Compound	Space group	System	Method	Remark	Result	experiment
tetragonal LiCu	P4/mmm	-	GGA-PBEsol	-	mass per unit volume 4.745 g/cm^3; nearest-neighbor distance averaged over all atoms 2.512 Å; average nearest-neighbor distance around Li (CN = 12) 2.598 Å; average nearest-neighbor distance around Cu (CN = 12) 2.598 Å	-
rhombohedral KLiTa₂O₆	R3	Sr-for-K substitution, 1/4 substitution	GGA-PBEsol	-	a-axis lattice constant 5.558 Å; unit cell dimension c 13.84 Å; ⟨d⟩ from the doped site to its 12 NNs 2.750 Å; change in average atomic volume 0.245 %	-
monoclinic AgIn	Pm	-	r²SCAN	-	atomic volume 21.0 Å³ per atom	-
orthorhombic TiIrO₄(010) surface	Cmmm	12.9-Å-thick slab	RPBE	-	WF 5.83 eV	-
trigonal SnGeSi(112̄0) surface	P3m1	4.2 Å film with H-terminated surfaces	GGA-PBEsol	-	centre-to-centre vertical distance between the film's highest and lowest atoms other than hydrogen 2.179 Å; shortest distance between non-H atoms 2.386 Å	-
orthorhombic InGaP₂	Pmn2₁	-	PBEsol+D3(BJ)	-	theoretical band gap 1.14 eV	InGaP2 (alloy, F-43m): band gap = 1.9 eV (295 K)
monoclinic Ti₂GeSi₃(100) surface	C2	8.4-Å-thick slab	GGA-PBEsol	-	nearest-neighbor distance averaged over all atoms 2.535 Å; distance between the top and bottom atomic planes of the slab 6.456 Å; minimum nearest-neighbour distance 2.490 Å	-
Al2Cu	P-3m1	-	r2SCAN+rVV10	-	density of states within about 0.2 eV of the Fermi energy 0.252 states/eV per atom	-
trigonal lanthanum yttrium oxide	P3m1	neutral missing O atom (site 8 of 9), 45 atoms per supercell	GGA-PBEsol	-	average nearest-neighbor outward relaxation at the defect site 0.016 Å; largest displacement of a host atom 0.206 Å	-
orthorhombic Cd₃SeS₂	Imm2	Br-for-S substitution, 1/10 substitution	r²SCAN	-	a-axis lattice constant 4.261 Å; b lattice parameter 12.76 Å; unit cell dimension c 6.018 Å; ⟨d⟩ from the doped site to its 4 NNs 2.897 Å; change in average atomic volume 2.935 %	-
monoclinic PtCu₂Al₂(001) surface	C2/m	17.8-Å-thick slab	PET-OMat-S (machine-learned potential)	-	surface energy σ 1.51 J/m^2	-
tetragonal Au₂Cu₂InSn(100) surface	I4mm	6.0-Å-thick slab	GGA-PBE	-	density of states within about 0.2 eV of the Fermi energy 0.435 states/eV per atom	-
cubic TiMoRe₂(110) surface	Fm3̄m	4.4-Å-thick slab	GGA-PBE	-	surface energy σ 2.78 J/m^2	-
trigonal ScGaAlN₃	P3m1	neutral missing Al atom (site 2 of 2), 36 atoms per supercell	r²SCAN	doubtful: the moment doesn't fit the electron count, so bands are partly filled on this k-mesh	M_tot per cell 2.786 Bohr magnetons; largest single-site spin moment (m_max) 0.390 Bohr magnetons	-
monoclinic cadmium pyrovanadate(110) surface	C2/m	10.9-Å-thick slab	rSCAN	-	ionization potential 7.58 eV	-
trigonal ScInAlN₃	P3m1	Sn-for-In substitution, 1/4 substitution	GGA-PBE	doubtful: it includes the strain energy of another functional's geometry	substitutional energy 1.17 eV	-